| Compound | Space group | System | Theory | Volume per atom [Å^3/atom] | experimental value |
|---|---|---|---|---|---|
| Zr2PdPt3Al2 | P3m1 | - | PBEsol | 16.9 | - |
| LiScO2 | P6_3/mmc | - | rigid-ion Morse (force field) | 12.9 | - |
| TlLiCl2 | Cmcm | - | LDA | 23.2 | - |
| Mg3N2 | P63/mmc | - | PBEsol+D3(BJ) | 12.2 | - |
| BeO | P6_3/m | - | PBEsol | 8.1 | BeO (P63mc): volume 6.90 Å³/atom (diffraction) |
| Ca2C3 | C2/m | - | r2SCAN+rVV10 | 14.4 | - |
| ZnHf2N | R-3m | +2.4% biaxial strain in the (0001) plane | r²SCAN | 15.8 | - |
| Cd2LaCaSi2 | Imm2 | - | MACE-MPA-0 (machine-learned potential) | 24.1 | - |
| AlZn2Ag | I-4m2 | - | PBEsol | 15.2 | - |
| Kr | P6_3/mmc | - | HSE06+D3 | 55.8 | - |
| Ba2AgCuTe2F2 | P-4m2 | - | r2SCAN+D3(BJ)-ATM | 23.7 | - |
| GdVO4 | P4/nbm | -2% uniaxial strain along [110] | MACE-MPA-0+D3(BJ) (machine-learned potential) | 12.1 | unstrained GdVO4 (I41/amd): volume 13.63 Å³/atom (diffraction) |
| K2LiScI2Br4 | I4/m | - | r²SCAN | 32.2 | - |
| YTaO4 | I41/amd | - | PBEsol | 14.5 | YTaO4 (P2/c): volume 12.22 Å³/atom (diffraction) |
| InAuBaGe2 | I-4m2 | - | PET-OMat-S (machine-learned potential) | 25.2 | - |
| Cu3Ni | I4/mmm | - | MS-B86bl | 11.1 | - |